Compound  Symmetry  System  measured  Functional  Remark  Result
AgNCO  Cmcm  -  optical gap 4.0 eV (optical)  DSH  -  computed widest gap near the Fermi level 4.650 eV; computed gap between filled and empty levels 4.650 eV
NbHf6C4N3  Cm  -  -  DFT-PBEsol  -  density of states within about 0.4 eV of the Fermi level 0.216 states/eV per atom
16H polytype of CdI2  P6_3mc  freestanding sheet, 1-layer  -  rev-vdW-DF2  -  electron affinity 4.1 eV
RhAsS  Pmn21  (010) surface, 9.4 Å film  -  r²SCAN+SOC  doubtful  work function 4.7 eV
GdOCl  P4/nmm  Br substituting for Cl, 1 in 8  -  DD-r²SCANH  -  computed widest gap near the Fermi level 6.756 eV; computed gap between filled and empty levels 6.756 eV; net spin moment of the cell 56 μB; largest spin moment on one atom 6.952 μB
Pt-Ag compound Pt2Ag  -  (11-20)-oriented film, ~12 Å thick ({110} of the parent cubic lattice), outermost Ag replaced by Au  -  optPBE-vdW  -  work function 5.4 eV
vacancy-ordered double perovskite SnRb2Cl6  Fm-3m  potassium substitutional on rubidium, substitution level 1/8  undoped SnRb2Cl6 (Fm-3m): optical gap 4.42 eV (powder, diffuse reflectance)  HSE06@PBE  -  computed widest gap near the Fermi level 3.843 eV; computed gap between filled and empty levels 3.843 eV
Cr3Si-type PtMo3  -  -  a = 4.989 Å (A15)  DFT (r2SCAN)  -  lattice constant a 4.990 Å; density 12.91 g/cm³; mean distance to the nearest neighbour 2.569 Å; mean distance from Pt to its 12 nearest neighbours 2.789 Å
Heusler FeCo2Ge  Fm-3m  Zn substituting for Fe, 1 in 8  -  PBEsol+DMFT  -  largest lasting moment of a d shell in the paramagnet 2.580 μB; largest instantaneous moment of a d shell 2.767 μB
Ta-W-Mo compound TaW2Mo  Imm2  neutral molybdenum monovacancy, 36-atom host supercell, chemical potentials taken from the elemental phases  -  DFT (r2SCAN)  -  defect formation energy 4.4 eV
Y-Sc-Ga compound YScGa  P4/nmm  -  -  hybrid DFT (HSE06)  -  density of states within about 0.4 eV of the Fermi level 0.780 states/eV per atom
strontium silver copper arsenide (Sr2AgCu3As4)  C222  gold substitutional on copper (4-fold site), substitution level 1/9  -  DFT-PBEsol  -  density of states within about 0.4 eV of the Fermi level 0.332 states/eV per atom
SnPb5Se5S  Pm  -  -  r²SCAN-L  doubtful: it includes the strain energy of another functional's geometry  energy of formation -0.6 eV/atom
titanium copper silicide (Ti2Cu3Si)  P6_3/mmc  (10-10) face, t_film = 8.4 Å  -  DFT (r2SCAN)  -  work function 4.0 eV
Pt-Ag compound Pt4Ag  -  (101)-oriented film, thickness ≈ 10 Å, indexed as {531} in the underlying cubic cell  -  DFT-PBEsol  -  work function 5.3 eV
lanthanum scandium phosphide (LaScP2)  -  (11-20)-oriented film, approximately 12 Å thick, indexed in the ordered unit cell, with Lu on the outermost La sites  -  DFT-PBEsol  -  mean distance to the nearest neighbour 2.657 Å; height between the outermost atoms 9.931 Å; distance from a replaced site to the nearest atom of the rest of the film 2.645 Å